Calculated properties

* monoclinic N₃S₄Br (P2₁/m): r²SCAN+D4 V/N 21.6 A^3/atom
* Zn2SiO4 (R-3): r2SCAN ρ_calc 4.26 g cm⁻³, E_compound − E_competing phases -33 meV/atom, atomization energy per atom 4.97 eV per atom [experiment: density = 4.04 g/cm³ (willemite, specific gravity of natural mineral)]
* tetragonal Fe₄ZrP₂ (P4₂/mnm): r2SCAN maximum local magnetic moment 2.47 μ_B, magnetization 1.22 T, magnitude of the spin polarisation of the Fermi-level density of states 45 %, energy gain of the FM state over the most stable alternative spin configuration 37 meV per magnetic atom
* monoclinic Pt₂NiLiO₆ (C2/m): r²SCAN+U formation energy per atom -1.01 eV per atom
* cubic W₂RbO₆ (Fd3̄m): r2SCAN net magnetic moment μ 0.11 Bohr magnetons per atom
* orthorhombic CsB₃O₅ (P2₁2₁2₁): r²SCAN+rVV10 K0 33 GPa
* orthorhombic TlBr (Cmcm): vdW-DF-cx V/N 32.4 A^3/atom [experiment: TlBr (Pm-3m): volume = 31.52 Å³/atom (diffraction)]
* RbKCoO3 (Aem2): r²SCAN+U calculated band gap 1.85 eV
* HoHg2 (P6/mmm): PBE formation energy per atom -0.40 eV per atom
* orthorhombic RbI₃ (Pnma): r²SCAN+rVV10 ρ_calc 4.52 g cm⁻³, E_compound − E_competing phases -19 meV/atom, atomization energy per atom 2.20 eV per atom
* SmTaO4 (Cmc21): r²SCAN+rVV10 ρ_calc 8.40 g cm⁻³ [experiment: SmTaO4 (C2/c): density = 8.55 g/cm³ (X-ray diffraction)]
* hexagonal Fe₆MgGe₆ (P6/mmm): r2SCAN ρ_calc 7.34 g cm⁻³, E_compound − E_competing phases 25 meV/atom, atomization energy per atom 4.14 eV per atom, electronic DOS g(EF) 0.25 per eV per atom [experiment: density = 7.3 g/cm³]
* perovskite KCuF3 (I4/mcm): PBEsol frontier d bandwidth Wd 2.57 eV, largest hopping integral in the frontier d bands 0.383 eV, electronic dimensionality from the connectivity of the dominant hopping integrals 3, variation in orbital energy among the frontier d orbitals 1.11 eV
* Ti3Bi (Cmcm): r2SCAN maximum local magnetic moment 0.72 μ_B, magnetization 0.00 T, magnitude of the spin polarisation of the Fermi-level density of states 0.0 %, energy gain of the FM state over the most stable alternative spin configuration -103 meV per magnetic atom
* cubic TlPdHfLi (F4̄3m): r²SCAN+rVV10 V/N 17.0 A^3/atom
* monoclinic Cs₂SiN₂ (C2/m): r²SCAN+rVV10 shear modulus μ 16 GPa, E 40 GPa